Simulation summary

Task: estimate the optB88-vdW result for ordered In0.25Ga0.5Al0.25As (C2/m, monoclinic) (remark: doubtful: it includes the strain energy of another functional's geometry).
Answer: formation energy 0.0 eV per atom

Task: estimate the PET-OMAD-S (machine-learned potential) result for Au4In7Pd (P-43m, cubic).
Answer: formation energy -0.2 eV per atom

Q: What does DFT-LDA give for Co4Al2InGe (Pmmm)?
A: The calculated band gap is 0.0 eV.

Task: estimate the DFT (PBEsol) result for BaPtSeO6 (P312).
Answer: volume 14 Å³ per atom

Q: What does DFT (r2SCAN) give for InGa4AlN6 (P3m1, trigonal)?
A: The static dielectric constant is 10.

Task: estimate the DFT (r2SCAN) result for Li3Sc3Ag3Al2Ga (Imm2, orthorhombic) (+1% (001) biaxial strain).
Answer: energy relative to the unstrained cell 1.163 meV/atom and mean in-plane stress, positive in tension 1.100 GPa

Q: What does DFT-LDA give for ordered In0.25Ga0.75P0.75Sb0.25 (R3m, rhombohedral) (remark: without LO-TO splitting)?
A: The highest zone-center phonon frequency is 368 cm⁻¹.

Q: What does hybrid DFT (HSE06) give for ordered Cd0.2Hg0.8S (Imm2, orthorhombic)?
A: The calculated band gap is 0.7 eV.

Task: estimate the hybrid DFT (HSE06) result for Y2TeSe3 (P-4m2) (remark: doubtful: it includes the strain energy of another functional's geometry).
Answer: formation energy -1.6 eV per atom

Q: What does r2SCAN+rVV10 give for AgPt3 (Pmmm, orthorhombic) (in the RhPt3 lattice)?
A: The density of states within about 0.2 eV of the Fermi level is 1.184 states/eV per atom and the mean Fermi velocity is 3.153 10⁵ m/s.

Q: What does PET-MAD-S 1.6 (machine-learned potential) give for TaWGeSi3 (P4mm)?
A: The shear modulus (Hill average) is 156.1 GPa, the Young's modulus (Hill average) is 361.3 GPa, the elastic constant C11 is 311.5 GPa, the elastic constant C12 is 105.1 GPa, the elastic constant C13 is 80.01 GPa and the elastic constant C33 is 436.9 GPa.

Task: estimate the DFT (r2SCAN) result for Al3NAs2 (I-4m2, tetragonal) (+3% (001) biaxial strain).
Answer: lattice constant a 3.837 Å, lattice constant c 14.77 Å, density 3.737 g/cm³, mean distance to the nearest neighbour 2.238 Å, shortest distance from As to its first shell of neighbours 2.411 Å and longest distance from As to its first shell of neighbours 2.417 Å

Task: estimate the DFT (PBEsol) result for BaSrSbI (R3m).
Answer: mean electron effective mass 0.42 electron masses

Task: estimate the DFT-LDA result for InGeGaTe3 (I4mm, tetragonal) (+1% (100) biaxial strain).
Answer: volume 27 Å³ per atom

Q: What does DFT (PBEsol) give for SrIrAs (P6_3/mmc, hexagonal)?
A: The density of states within about 0.2 eV of the Fermi level is 0.778 states/eV per atom, the Drude plasma energy (mean over directions) is 4.976 eV, the Drude plasma energy (in the basal plane) is 5.938 eV, the Drude plasma energy (along c) is 1.936 eV, the resistivity times mean free path, ρλ (mean over directions) is 12.07 10⁻¹⁶ Ω m² and the resistivity times mean free path, ρλ (in the basal plane) is 8.696 10⁻¹⁶ Ω m².

Q: What does DFT (PBEsol) give for Y2SiSe (R-3m) (on the lattice of Sc2SiSe)?
A: The density of states within about 0.2 eV of the Fermi level is 0.265 states/eV per atom, the mean Fermi velocity is 4.999 10⁵ m/s, the Drude plasma energy (mean over directions) is 2.911 eV, the Drude plasma energy (in the basal plane) is 3.170 eV, the Drude plasma energy (along c) is 2.306 eV and the resistivity times mean free path, ρλ (mean over directions) is 29.20 10⁻¹⁶ Ω m².

Task: estimate the DFT (PBEsol) result for PdNi3Si4 (Amm2, orthorhombic) (+2% (100) biaxial strain).
Answer: volume 12 Å³ per atom

Task: estimate the OFR2 result for PdAuIn4 (P4/mmm, tetragonal).
Answer: density of states within about 0.2 eV of the Fermi level 0.337 states/eV per atom

Q: What does G0W0+BSE give for h-BN (P6_3/mmc, hexagonal) (+3.6% strain applied along the [1-100] axis)?
A: The binding energy of the lowest direct exciton is 0.764 eV, the energy of the lowest bright exciton is 5.957 eV and the refractive index at 589 nm with excitons is 2.087.
Experiment gives unstrained BN (3-coordinated, P63/mmc) a refractive index of 1.952 (at 589 nm, mean over crystal directions). Experiment gives unstrained BN (hBN, P63/mmc) an exciton binding energy of 149 meV (single crystal, optical absorption and cathodoluminescence).

Task: estimate the r2SCANh result for Al2O3 (R-3, rhombohedral).
Answer: calculated smallest direct gap 7.843 eV
Experimentally, Al2O3 (R-3c) has a band gap of 8.8 eV.

Task: estimate the hybrid DFT (HSE06) result for Ba2AlTaO6 (Fm-3m, cubic) (2 GPa).
Answer: calculated band gap 5.2 eV

Q: What does hybrid DFT (HSE06) give for ordered Mg0.75Zn0.25O (P-6m2, hexagonal) (+3% axial strain along [11-20] at fixed cross-section)?
A: The calculated smallest direct gap is 4.393 eV.

Task: estimate the AM05 result for magnetite (Fe3O4) (Fd-3m, cubic) (20 GPa).
Answer: density of states within about 0.4 eV of the Fermi level 0.974 states/eV per atom and spin polarisation near the Fermi level -78.07 %

Task: estimate the SevenNet-0 (machine-learned potential) result for ordered In0.2Ga0.4Al0.4As (I-4m2, tetragonal).
Answer: lowest optical phonon at the zone centre (negative if imaginary) 49.35 cm⁻¹